C3H6AuIN2S (P21/c): calculated and measured properties

Volume
- expt.: 13.27 Å³/atom (173 K, diffraction)
- calculated, r2SCAN+rVV10: 12.84 Å³/atom